Computed values

With LDA, we obtain for PdCuAl₂ (Fm3̄m) a volume of 13.2 Å³ per atom.
With LDA, we obtain for Ba3InO (Pm-3m) a volume of 30.8 Å³ per atom.
Calculations on BaBi₂ZrO₆ (R3̄) (pressure: 4.5 GPa) with WC yield a volume of 16.4 Å³ per atom.
Calculations on Ca₂N₂S (C2/c) with HSE06 yield a volume of 18.1 Å³ per atom.
Calculations on MoNiCu₂ (P4mm) with PBEsol yield a volume of 12.1 Å³ per atom.
With vdW-DF3-opt2, we obtain for AgGaC₄N₄ (P4̄3m) a volume of 23.3 Å³ per atom.
With r2SCAN, we obtain for Mg₂Zn₃S₄Se (R3m) a volume of 21.4 Å³ per atom.
With PBEsol, we obtain for tI16-B₂CO a volume of 6.4 Å³ per atom.
With MACE-MPA-0 (machine-learned potential), we obtain for Zn₄AlGa₃P₄O₄ (P1) a volume of 15.9 Å³ per atom.
Calculations on GaAlO₃ (Pmn2₁) with PBEsol yield a volume of 14.3 Å³ per atom.
With r²SCAN+D3(BJ), we obtain for Cs5H4F (R-3m) a volume of 30.4 Å³ per atom.
Calculations on Co2IrSi3 (P4/mmm) with PBEsol yield a volume of 11.3 Å³ per atom.
Calculations on Y₆ZnAg (I4/mmm) with optB86b-vdW yield a volume of 27.2 Å³ per atom.
Calculations on Na₂PbHgCl₆ (R3) with PBEsol yield a volume of 26.6 Å³ per atom.
Calculations on CaO (P6₃/mmc) with rigid-ion Morse (force field) yield a volume of 13.7 Å³ per atom. In the lab, CaO (Fm-3m) shows a volume of 13.94 Å³/atom (298 K, diffraction).
With PET-OMAD-S (machine-learned potential), we obtain for InGaSbAs (P4/nmm) a volume of 22.8 Å³ per atom.
With PET-OMat-S (machine-learned potential), we obtain for Y₃Ru₂In (P4/mmm) a volume of 22.2 Å³ per atom.
Calculations on Cd3Se2Te (I-4m2) with r2SCAN yield a volume of 30.9 Å³ per atom.
With LDA, we obtain for NiAs-type ScTe (P63/mmc) (+2% uniaxial strain along [1-100]) a volume of 24.2 Å³ per atom.
Calculations on Rb₂NaInBr₄ (P2/m) with r2SCAN yield a volume of 36.5 Å³ per atom.
Calculations on TaNb2Au6 (R-3m) (at 4 GPa) with r²SCAN+SOC yield a volume of 16.8 Å³ per atom.
Calculations on SrCdIn (C2/m) with PBEsol yield a volume of 28.2 Å³ per atom.
Calculations on CaRhMnSi₂ (I4̄m2) with optB88-vdW yield a volume of 16.6 Å³ per atom.
Calculations on ZnSiN2 (R3m) (-1% biaxial strain in the (10-10) plane) with BLYP+D3(BJ) yield a volume of 10.5 Å³ per atom.